r2SCAN gives MgSc<sub>2</sub>Ga<sub>2</sub> in P4/mbm (biaxial ε<sub>∥</sub> = +1%, (001) plane) a lattice constant a of 7.261 Å, a lattice constant c of 3.796 Å, a density of 4.210 g/cm³, a mean distance to the nearest neighbour of 2.711 Å, a shortest distance from Ga to its first shell of neighbours of 2.528 Å and a longest distance from Ga to its first shell of neighbours of 2.904 Å. In the lab, unstrained MgSc2Ga2 (P4/mbm) shows a = 7.158, c = 3.917 Å (293 K, diffraction).
PBE predicts that Zn<sub>2</sub>SSe in P3m1 has a lattice constant a of 3.949 Å, a lattice constant c of 12.94 Å, a density of 4.597 g/cm³, a mean distance to the nearest neighbour of 2.398 Å and a shortest distance from Zn to another atom of 2.354 Å.
PBEsol predicts that TiWTe<sub>8</sub> in P422 (biaxial ε<sub>∥</sub> = -1.2%, (001) plane) has a lattice constant a of 6.350 Å, a lattice constant c of 6.785 Å, a density of 7.602 g/cm³, a mean distance to the nearest neighbour of 2.811 Å, a shortest distance from W to its first shell of neighbours of 2.807 Å and a longest distance from W to its first shell of neighbours of 2.807 Å.
PBE+D3(BJ) predicts that AlB5P6 in P-62m has a lattice constant a of 5.758 Å, a lattice constant c of 6.806 Å, a density of 2.268 g/cm³ and a mean distance to the nearest neighbour of 1.893 Å.
LDA gives Sc<sub>4</sub>InN<sub>5</sub> in R-3m (biaxial ε<sub>∥</sub> = -2%, (0001) plane) a lattice constant a of 3.109 Å, a lattice constant c of 38.93 Å, a density of 5.574 g/cm³, a mean distance to the nearest neighbour of 2.204 Å, a shortest distance from N to its first shell of neighbours of 2.184 Å and a longest distance from N to its first shell of neighbours of 2.263 Å.
PBE+D3(BJ) gives Ga4TeSe3 in P3m1 (-0.5% biaxial strain in the (0001) plane) a lattice constant a of 3.841 Å, a lattice constant c of 16.09 Å, a density of 5.196 g/cm³, a mean distance to the nearest neighbour of 2.489 Å, a shortest distance from Te to its first shell of neighbours of 2.617 Å and a longest distance from Te to its first shell of neighbours of 2.617 Å.
PBE+D3(BJ) gives Bi2Se3 in Pnma a lattice constant a of 11.66 Å, a lattice constant b of 4.120 Å, a lattice constant c of 11.43 Å, a density of 7.924 g/cm³, a mean distance to the nearest neighbour of 2.813 Å and a shortest distance from Bi to its first shell of neighbours of 2.763 Å. Experiment gives it a = 11.83, b = 4.09, c = 11.62 Å (diffraction, on the paper's own axes). Experiment gives Bi2Se3 (paraguanajuatite, R-3m) a density of 7.704 g/cm³ (X-ray density from synthetic cell, X-ray cell).
PBE gives ZrTiO<sub>4</sub> in P2<sub>1</sub>/m (biaxial ε<sub>∥</sub> = -1.5%, (100) plane) a lattice constant a of 5.388 Å, a lattice constant b of 3.408 Å, a lattice constant c of 7.303 Å, a density of 5.138 g/cm³, a mean distance to the nearest neighbour of 1.965 Å and a shortest distance from O to its first shell of neighbours of 1.924 Å. Measurements on unstrained ZrTiO4 (orthorhombic, Pbcn) find a density of 5.15 g/cm³ (theoretical density from unit cell).
PBEsol gives FePdNiPt in P4/mmm (biaxial ε<sub>∥</sub> = -2.4%, (001) plane) a lattice constant a of 3.685 Å, a lattice constant c of 7.546 Å, a density of 13.49 g/cm³, a mean distance to the nearest neighbour of 2.561 Å, a shortest distance from Ni to its first shell of neighbours of 2.545 Å and a longest distance from Ni to its first shell of neighbours of 2.605 Å.
PBE gives ZrTiSi4 in F222 (+1.6% uniaxial strain along [010]) a lattice constant a of 4.962 Å, a lattice constant b of 8.648 Å, a lattice constant c of 8.788 Å, a density of 4.429 g/cm³, a mean distance to the nearest neighbour of 2.607 Å and a shortest distance from Ti to its first shell of neighbours of 2.638 Å.
PBE gives K<sub>2</sub>BaSi<sub>4</sub> in Ima2 (uniaxial strain ε = +2.4% along [010]) a lattice constant a of 9.928 Å, a lattice constant b of 19.66 Å, a lattice constant c of 8.923 Å, a density of 2.501 g/cm³, a mean distance to the nearest neighbour of 2.811 Å and a shortest distance from Si to its first shell of neighbours of 2.405 Å.
PBEsol predicts that K4ZnP2 in R-3m (+0.5% biaxial strain in the (0001) plane) has a lattice constant a of 5.605 Å, a lattice constant c of 25.87 Å, a density of 2.008 g/cm³, a mean distance to the nearest neighbour of 2.811 Å, a shortest distance from K to its first shell of neighbours of 3.201 Å and a longest distance from K to its first shell of neighbours of 3.896 Å. When unstrained K4ZnP2 (R-3m) is measured, a = 5.664 Å (single crystal, single-crystal X-ray diffraction).
PBEsol predicts that GaAlN<sub>2</sub> in Pmc2<sub>1</sub> (uniaxial strain ε = -2% along [010]) has a lattice constant a of 3.170 Å, a lattice constant b of 5.333 Å, a lattice constant c of 5.114 Å, a density of 4.791 g/cm³, a mean distance to the nearest neighbour of 1.895 Å and a shortest distance from Ga to its first shell of neighbours of 1.936 Å.
PBEsol predicts that 21R-SiC in R3m (uniaxial strain ε = +0.5% along [0001]) has a lattice constant a of 3.079 Å, a lattice constant c of 53.16 Å, a density of 3.203 g/cm³, a mean distance to the nearest neighbour of 1.888 Å, a shortest distance from Si to its first shell of neighbours of 1.887 Å and a longest distance from Si to its first shell of neighbours of 1.901 Å. In experiments on unstrained SiC (21R, R3m), a = 3.079, c = 52.88 Å. In experiments on unstrained SiC (moissanite, P63mc), the density is 3.22 g/cm³ (single crystal).
PBE predicts that La<sub>2</sub>ScFeO<sub>6</sub> in P4/mmm has a lattice constant a of 3.985 Å, a lattice constant c of 7.862 Å, a density of 6.313 g/cm³, a mean distance to the nearest neighbour of 2.110 Å, a shortest distance from Fe to its first shell of neighbours of 1.878 Å and a longest distance from Fe to its first shell of neighbours of 1.992 Å.
PBEsol predicts that MgGeN<sub>2</sub> in P3m1 (biaxial ε<sub>∥</sub> = +2%, (0001) plane) has a lattice constant a of 3.273 Å, a lattice constant c of 5.316 Å, a density of 4.206 g/cm³, a mean distance to the nearest neighbour of 1.890 Å, a shortest distance from Ge to its first shell of neighbours of 1.765 Å and a longest distance from Ge to its first shell of neighbours of 2.023 Å. In experiments on unstrained MgGeN2 (Pna21), the density is 4.41 g/cm³ (X-ray density, X-ray powder diffraction).
PBE predicts that ferroelectric LiTaO3 in R3c (+1.2% biaxial strain in the (0001) plane) has a lattice constant a of 5.255 Å, a lattice constant c of 13.83 Å, a density of 7.104 g/cm³, a mean distance to the nearest neighbour of 1.967 Å, a shortest distance from Li to its first shell of neighbours of 2.103 Å and a longest distance from Li to its first shell of neighbours of 2.326 Å. Measurements on unstrained LiTaO3 (3m, R3c) find a density of 7.45 g/cm³ (single crystal). Measurements on unstrained LiTaO3 (R3c) find a = 5.159, c = 13.745 Å (powder XRD).
r2SCAN gives Mg<sub>3</sub>Zn<sub>2</sub>Cd<sub>3</sub>S<sub>8</sub> in Pm a lattice constant a of 6.973 Å, a lattice constant b of 4.009 Å, a lattice constant c of 13.05 Å, a density of 3.628 g/cm³, a mean distance to the nearest neighbour of 2.410 Å and a β of the conventional cell of 90.10 °.
r2SCAN gives Au<sub>2</sub>P<sub>3</sub> in C2/m a lattice constant a of 5.887 Å, a lattice constant b of 14.44 Å, a lattice constant c of 4.730 Å, a density of 8.440 g/cm³, a mean distance to the nearest neighbour of 2.262 Å and a β of the conventional cell of 107.6 °. Experimentally, Au2P3 (C2/m) has a = 5.863, b = 14.439, c = 4.674 Å (X-ray diffraction, on the paper's own axes).
r2SCAN predicts that Pb3ZrTi2O9 in Pmm2 has a lattice constant a of 3.979 Å, a lattice constant b of 11.83 Å, a lattice constant c of 4.320 Å, a density of 7.779 g/cm³, a mean distance to the nearest neighbour of 2.024 Å and a shortest distance from O to its first shell of neighbours of 1.761 Å.
PBE+U gives RbFeB<sub>3</sub>O<sub>6</sub> in P-1 a lattice constant a of 7.129 Å, a lattice constant b of 7.131 Å and a lattice constant c of 7.312 Å.
r2SCAN+D3(BJ) predicts that VOCl in Pmmn (biaxial ε<sub>∥</sub> = +1.5%, (001) plane) has a lattice constant a of 3.370 Å, a lattice constant b of 3.796 Å, a lattice constant c of 7.768 Å, a density of 3.422 g/cm³, a mean distance to the nearest neighbour of 2.107 Å and a shortest distance from V to its first shell of neighbours of 1.973 Å. In experiments on VOCl (orthorhombic layered oxyhalide (FeOCl type), Pmmn), a = 3.78, b = 3.3, c = 7.91 Å (on the paper's own axes). In experiments on unstrained VOCl (FeOCl type, Pmmn), the density is 3.44 g/cm³ (298 K, pycnometer).
PBE+U predicts that Gd<sub>3</sub>Pt<sub>5</sub>Pd<sub>2</sub>As<sub>4</sub> in C2/m has a lattice constant a of 16.00 Å, a lattice constant b of 4.203 Å, a lattice constant c of 9.372 Å and a β of the conventional cell of 123.7 °.
PBEsol predicts that Co<sub>3</sub>Pt<sub>2</sub>Cu<sub>3</sub> in P-4m2 (uniaxial strain ε = +1.5% along [001]) has a lattice constant a of 3.621 Å, a lattice constant c of 7.381 Å, a density of 13.00 g/cm³, a mean distance to the nearest neighbour of 2.556 Å, a shortest distance from Pt to its first shell of neighbours of 2.552 Å and a longest distance from Pt to its first shell of neighbours of 2.619 Å.